DFT results

GaB4As5 in I-4m2, tetragonal, H at an interstitial site (H(i)) by r2SCAN+rVV10, against HSE06's band edges -> defect's deepest level, from the nearer band edge 0.08 eV, defect's donor level, below the conduction-band bottom 1.00 eV, defect's acceptor level, above the valence-band top 0.08 eV
Dy3ThV4O12 in P21/m by r2SCAN (remark: 4f levels left out) -> calculated band gap 0.00 eV
Li9Zn7N8 in F-43m, cubic by r2SCAN -> volume 9.5 Å³ per atom
BaHfBi in I4/mmm by r2SCAN+rVV10 -> bulk modulus 23 GPa
Mg24HgZn7O32 in Pm-3m, cubic by r2SCAN -> energy of formation -2.55 eV per atom
YHf2NbC2N2 in R-3m, rhombohedral by r2SCAN -> volume 12.4 Å³ per atom
antifluorite Mg2Sn in Fm-3m by r2SCAN+rVV10 -> volume 25.4 Å³ per atom [measured: volume 25.73 Å³/atom (diffraction)]
RbAlGeO4 (10-10) in P31c, trigonal by r2SCAN -> ionization potential 4.48 eV
V7S8 in P3_121, trigonal by r2SCAN (remark: the magnetic order is undecided) -> largest atomic moment 2.16 μB, magnetisation 0.05 T
Hf3Re2In in P4/mmm, tetragonal by r2SCAN -> net moment 0.00 μB per atom
Ca3HgZn2Al10Te20 in P1, triclinic by r2SCAN -> net moment 0.00 μB per atom
Co2NiSn3 (001) in Cmmm, orthorhombic by r2SCAN -> work function 4.65 eV
stannous oxide (SnO) in Pca2_1, orthorhombic, ion: O, by: vacancy, directions: 1 by a search for hops corrected in HSE06 (with a learned potential, which alone relaxed some or all structures) (remark: here with no correction for the supercell's size) -> migration barrier for O by vacancies along the easiest path, by HSE06 0.53 eV
BaSc2Se4 in Pnma, orthorhombic by r2SCAN -> elongation of the equilibrium shape 1.08, flatness of the equilibrium shape 1.04, share of the equilibrium shape on its main form of face 28 %, mean surface energy of the equilibrium shape 0.61 J/m², formation energy of a 5 nm particle -2.001 eV per atom, sphericity of the equilibrium shape 0.95
LiNi2Sn2 in P-3m1, trigonal by r2SCAN -> volume 16.4 Å³ per atom
Mn2Si (001) in Cmcm, orthorhombic by r2SCAN -> adsorption energy of whole NH3 in r2SCAN -1.46 eV
La3NiAlS7 in P6_3, hexagonal by HSE06 -> calculated band gap 2.97 eV
La3SbTe3 in P213 by PBEsol -> volume 30.9 Å³ per atom
K2NaGaAs2 (100) in Ibam, orthorhombic by HSE06, as a correction to r2SCAN+rVV10 -> ionisation energy by HSE06 2.96 eV, electron affinity by HSE06 0.99 eV
ordered Mg0.5Cd0.5Te (210) in P-4m2, tetragonal by r2SCAN -> surface energy 0.42 J/m²
BiAlS2 in P2/c, (31-1) surface by r2SCAN -> surface energy 0.42 J/m²
NaCo4As12 in Im-3, cubic by r2SCAN -> largest atomic moment 0.25 μB, magnetisation 0.04 T, size of the spin polarisation at Fermi level 69 %, lead of parallel spins over the best other order 5.1 meV per magnetic atom
PtSnTe in Pca2_1, orthorhombic by r2SCAN+rVV10 -> density 10.59 g/cm³, energy above competing phases -100 meV/atom, cohesive energy 4.61 eV/atom
RbFeO3 in Pnma, orthorhombic by r2SCAN+U -> bulk modulus 26 GPa
CaZnAsF in R-3m, rhombohedral by r2SCAN -> volume 18.2 Å³ per atom
Sc2Te2Se in C2/c, monoclinic by r2SCAN+rVV10 -> net moment 0.00 μB per atom
Ba6Zn2MnHfMo2O18 in I4/mmm by r2SCAN -> largest atomic moment 2.48 μB, magnetisation 0.00 T, lead of parallel spins over the best other order -8 meV per magnetic atom
Sr3TeSe2 in P-3m1, trigonal, Na substitutional on Sr (NaSr) by the study of a defect (r2SCAN+rVV10, against HSE06's band edges, with one trapped carrier's self-interaction removed) -> defect's formation energy in mid-gap, under the growth that favours it -0.03 eV
ZnFeSi2N4 in P2_1, monoclinic by r2SCAN -> energy of formation -0.84 eV per atom
BaSiTeO6 in P312, trigonal by r2SCAN+rVV10 -> energy of formation -2.35 eV per atom
BaAgTeF in R-3m, rhombohedral by r2SCAN+rVV10 -> net moment 0.00 μB per atom
Cs12(HF)(SH)6(SeH)4Te (110) in Pm, monoclinic by r2SCAN+rVV10 -> surface energy 0.26 J/m²